First-principles data

| Crystal | Space group | Case | Theory | Remark | Result | experiment |
|---|---|---|---|---|---|---|
| Hf5Ga3 | P63/mcm | Ge substituting for Ga, 16.7% Ge | AM05 | - | electronic density of states near the Fermi level (within about 0.4 eV) 0.633 states/eV per atom | - |
| Ru<sub>2</sub>Br<sub>3</sub>I<sub>3</sub> | Amm2, no. 38 | - | rev-vdW-DF2 | doubtful | electronic density of states near the Fermi level (within about 0.4 eV) 0.649 states/eV per atom | - |
| D023 Al<sub>3</sub>Hf | - | - | LAK | doubtful | electronic density of states near the Fermi level (within about 0.4 eV) 0.226 states/eV per atom | - |
| ZrSeTe | - | sheet | PBEsol | - | electronic density of states near the Fermi level (within about 0.4 eV) 0.256 states/eV per atom | - |
| Al<sub>5</sub>V<sub>2</sub> | P4/mbm, no. 127 | - | PBE | - | electronic density of states near the Fermi level (within about 0.4 eV) 0.594 states/eV per atom | - |
| MoZrS<sub>4</sub> | P-6m2, no. 187 | Nb<sub>Mo</sub>, Nb doping level: 25% | r2SCAN | - | electronic density of states near the Fermi level (within about 0.4 eV) 0.258 states/eV per atom | - |
| Ni<sub>2</sub>Fe<sub>3</sub> | P4/mmm, no. 123 | Co<sub>Ni</sub> (site 2 of 2), Co doping level: 25% | optB88-vdW | - | electronic density of states near the Fermi level (within about 0.4 eV) 0.941 states/eV per atom; spin polarisation of the electronic states near the Fermi level -38.18 %; total spin moment per cell 18.83 μB; largest single-site spin moment (m<sub>max</sub>) 2.664 μB | - |
| Ti6CN5 | P-1 | - | r2SCAN | - | electronic density of states near the Fermi level (within about 0.4 eV) 0.383 states/eV per atom | - |
| AlCd<sub>2</sub>Ca<sub>2</sub>As | P-6, no. 174 | Ge<sub>As</sub> (next to 3 Ca and 6 Cd), sublattice concentration 1/6 | PBEsol | - | electronic density of states near the Fermi level (within about 0.4 eV) 0.272 states/eV per atom | - |
| NbWS2Se2 | P3m1 | Cl substituting for Se (next to 3 Nb), 25% Cl | PBE+D3(BJ) | - | electronic density of states near the Fermi level (within about 0.4 eV) 0.198 states/eV per atom | - |
| LaIrSi3 | I4mm | - | r2SCAN+D3(BJ) | - | electronic density of states near the Fermi level (within about 0.4 eV) 0.294 states/eV per atom | - |
| NbZr<sub>3</sub>C<sub>4</sub> | R-3m, no. 166 | - | PBE | - | electronic density of states near the Fermi level (within about 0.4 eV) 0.247 states/eV per atom | - |
| YB<sub>6</sub> | Pm-3m, no. 221 | - | r2SCAN | doubtful | electronic density of states near the Fermi level (within about 0.4 eV) 0.121 states/eV per atom | - |
| Ge<sub>3</sub>Si<sub>2</sub>C | P3m1, no. 156 | - | PBEsol | - | electronic density of states near the Fermi level (within about 0.4 eV) 0.155 states/eV per atom | - |
| rock-salt TiN | - | - | PBEsol | - | electronic density of states near the Fermi level (within about 0.4 eV) 0.415 states/eV per atom | - |
| VHfS<sub>4</sub> | - | sheet | PBE | - | electronic density of states near the Fermi level (within about 0.4 eV) 0.428 states/eV per atom; spin polarisation of the electronic states near the Fermi level 84.40 %; largest single-site spin moment (m<sub>max</sub>) 1.016 μB | - |
| Cd<sub>2</sub>Hg<sub>2</sub>Lu<sub>3</sub>Eu | P-4m2, no. 115 | - | SCAN | - | electronic density of states near the Fermi level (within about 0.4 eV) 0.959 states/eV per atom; spin polarisation of the electronic states near the Fermi level 42.66 %; largest single-site spin moment (m<sub>max</sub>) 6.624 μB | - |
| Hf<sub>4</sub>CN<sub>3</sub> | I4/mmm, no. 139 | B<sub>N</sub> (site 2 of 2), B doping level: 16.7% | r2SCAN | - | electronic density of states near the Fermi level (within about 0.4 eV) 0.212 states/eV per atom | - |
| CsCl-type AlSc | - | Ta<sub>Sc</sub>, sublattice concentration 1/16 | PBE | - | electronic density of states near the Fermi level (within about 0.4 eV) 0.553 states/eV per atom | - |
| Ga<sub>3</sub>CuLa | I4mm, no. 107 | Vac<sub>La</sub><sup>0</sup>, periodic cell with 25 atoms | optB88-vdW | - | electronic density of states near the Fermi level (within about 0.4 eV) 0.391 states/eV per atom | - |
| Ti<sub>4</sub>HfN<sub>5</sub> | R-3m, no. 166 | S<sub>N</sub> (site 3 of 3), S doping level: 5% | PBEsol | - | electronic density of states near the Fermi level (within about 0.4 eV) 0.396 states/eV per atom | - |
| Zr<sub>2</sub>Hf<sub>2</sub>C<sub>3</sub> | R3m, no. 160 | - | r2SCAN | - | electronic density of states near the Fermi level (within about 0.4 eV) 0.337 states/eV per atom | - |
| Ta2Si | I4/mcm | As substituting for Si, 6.25% As | PBEsol | - | electronic density of states near the Fermi level (within about 0.4 eV) 0.598 states/eV per atom | - |
| CoLaSi | P4/nmm, no. 129 | Si<sub>Co</sub><sup>0</sup>, periodic cell with 24 atoms | r2SCAN | - | electronic density of states near the Fermi level (within about 0.4 eV) 0.519 states/eV per atom; spin polarisation of the electronic states near the Fermi level 23.44 %; total spin moment per cell 4.554 μB; largest single-site spin moment (m<sub>max</sub>) 0.758 μB | - |
| LiBeIrCu | F-43m | neutral Be-on-Ir antisite, 32-atom cell | r2SCAN | - | electronic density of states near the Fermi level (within about 0.4 eV) 0.240 states/eV per atom | - |
| A15 IrV<sub>3</sub> | Pm-3n, no. 223 | Mn<sub>Ir</sub>, sublattice concentration 1/8 | r2SCAN | - | electronic density of states near the Fermi level (within about 0.4 eV) 0.646 states/eV per atom | - |
| Ge<sub>4</sub>Si<sub>3</sub>C | Pm, no. 6 | Sb<sub>Ge</sub> (site 2 of 4), Sb doping level: 6.25% | GFN1-xTB (tight binding) | doubtful: it relaxed to a cell whose proportions differ from the given one's by over 8% | electronic density of states near the Fermi level (within about 0.4 eV) 0.479 states/eV per atom | - |
| VTi<sub>2</sub>CN<sub>2</sub> | P3m1, no. 156 | - | PBE | - | electronic density of states near the Fermi level (within about 0.4 eV) 0.442 states/eV per atom | - |
| HfFe6Ge6 | P6/mmm | - | PBEsol | not the ground state | electronic density of states near the Fermi level (within about 0.4 eV) 0.919 states/eV per atom; spin polarisation of the electronic states near the Fermi level -40.26 %; largest single-site spin moment (m<sub>max</sub>) 1.324 μB | ordered moment 1.9 μB (for Fe, at a low temperature, by neutron diffraction, on a powder) |
| Pt<sub>2</sub>SSe<sub>2</sub>Te | Pm, no. 6 | - | PBE+D3(BJ) | - | electronic density of states near the Fermi level (within about 0.4 eV) 0.285 states/eV per atom | - |
| rutile IrO<sub>2</sub> | - | Vac<sub>O</sub><sup>0</sup>, periodic cell with 24 atoms | PBE | - | electronic density of states near the Fermi level (within about 0.4 eV) 0.475 states/eV per atom | - |
| CrLaGe<sub>3</sub> | P6<sub>3</sub>/mmc, no. 194 | - | SCAN | - | electronic density of states near the Fermi level (within about 0.4 eV) 0.402 states/eV per atom; spin polarisation of the electronic states near the Fermi level -5.54 %; largest single-site spin moment (m<sub>max</sub>) 1.780 μB | ordered moment 1.4 μB (hexagonal perovskite, for Cr, 5 K, neutron powder diffraction) |